DFT results

Compound, Symmetry, Method, Volume [A^3/atom], measured
NaGe₃P₃, Pmc2₁, optB86b-vdW, 22.5, "volume = 22.51 Å³/atom (93 K, diffraction)"